DFT results

## wurtzite zinc selenide
GW (G₀W₀@PBE) results
calculated smallest direct gap: 2.355 eV
expt.: band gap 2.83 eV (wurtzite, 300 K)

## Ge₂SeTe, sheet
LDA+SOC results
remark: doubtful
electron effective mass m*: 0.54 m_0

## TiSeTe, sheet
GGA-PBE results
VBM depth below vacuum: 5.3 eV

## Mg₂CdZn₂O₅ (R3m, #160)
MACE-MPA-0 (machine-learned potential) results
bulk modulus B0: 106 GPa

## GaS, sheet, +1.6% uniaxial strain along a shortest lattice vector
HSE06@PBE results
CBM depth below vacuum: 3.4 eV

## HfGeO4 (P-4m2)
GGA-PBEsol results
remark: doubtful
directionally averaged hole effective mass (harmonic mean): 1.544 m_0

## AgInTe2 (I-42d)
GGA-PBE results
atomic volume: 35 Å3/atom
expt.: volume 33.02 Å³/atom (diffraction)

## MnFe₂Si (Fm3̄m, #225)
RPBE results
average DOS within approximately ±0.2 eV of the Fermi level: 0.981 states/eV per atom
avg. Fermi velocity vF: 1.360 10⁵ m/s
degree of spin polarisation around EF: 97.73 %
largest local spin magnetic moment μ_spin: 2.381 μB

## gray antimony (Sb), under biaxial strain of +2% in the (0001) plane
GGA-PBEsol results
lattice strain perpendicular to the (0001) planes: -2.099 %

## Ga₇AlP₈ (P4̄m2, #115), under biaxial strain of -1.2% in the (001) plane
r²SCAN+D3(BJ) results
electron effective mass m*: 0.32 m_0

## ScGaO3 (R3c)
GGA-PBEsol results
mass density: 5.088 g/cm3
avg. NN distance rNN: 1.960 Å
unit-cell parameter a: 5.172 Å
c lattice constant: 13.75 Å
mean Ga-site bond distance (CN = 6): 2.022 Å

## zinc-blende iron(II) oxide
GGA-PBEsol results
remark: not the ground state
net magnetic moment μ: 2.0 μ_B/atom

## CuAu-I ordered InGaAs₂
PBEsol+SOC results
atomic volume: 25 Å3/atom

## Sn₂SSe, sheet, uniaxially strained in-plane by +1.6%, normal to a shortest lattice vector
GGA-PBE results
E_strain: 0.187 meV/atom
uniaxial stress (tension positive): 0.299 N/m

## AgIn (Pm, #6), under biaxial strain of -0.8% in the (001) plane
SevenNet-l3i5 (machine-learned potential) results
E_strain: 0.304 meV/atom
direction-averaged in-plane stress σip (positive for tension): -0.281 GPa

## TaWCO (P3m1)
PET-OMAD-S (machine-learned potential) results
atomic volume: 12 Å3/atom

## NaAlH₄ (sodium alanate) (I4₁/a, #88), under biaxial strain of -1.5% in the (001) plane
GGA-PBE results
unit-cell parameter a: 4.923 Å
c lattice constant: 11.21 Å
mass density: 1.320 g/cm3
avg. NN distance rNN: 1.758 Å
shortest Al–neighbor distance in the first coordination shell: 1.638 Å
longest Al–X distance (X = first-shell neighbor): 1.638 Å
expt.: unstrained NaAlH4 (scheelite type, I41/a): a = 5.024, c = 11.353 Å; unstrained NaAlH4 (tetragonal, I41/a): density 1.28 g/cm³

## Co2PdPtNi2 (P3m1), -0.8% uniaxial strain along [0001]
r²SCAN+rVV10 results
calculated bandgap: 0.0 eV

## SnSi₃O₈ (C2, #5)
DFT-LDA results
calculated smallest direct gap: 3.294 eV

## NiCu2Ti (F-43m)
SevenNet-0 (machine-learned potential) results
remark: without LO-TO splitting
highest optical phonon frequency at Γ: 208 1/cm

## As2Sr2CaCu2O8 (I4/mmm)
DFT-LDA results
formation energy from the elements: -2.0 eV per atom

## In₃AlAs₄ (Cm, #8), under biaxial strain of -1% in the (001) plane
HSE06@PBE results
calculated bandgap: 0.9 eV

## cubic barium zirconate (Pm3̄m, #221), -0.8% strain applied along the [111] axis
rigid-ion Morse (force field) results
atomic volume: 15 Å3/atom
expt.: unstrained BaZrO3 (Pm-3m): volume 14.73 Å³/atom (diffraction)

## monoclinic iron phosphate
PBE+U results
unit-cell parameter a: 5.615 Å
unit cell dimension b: 7.577 Å
c lattice constant: 9.326 Å
angle between the a and c axes of the conventional cell: 119.3 deg
expt.: a = 5.48 Å (powder, diffraction, on the paper's own axes)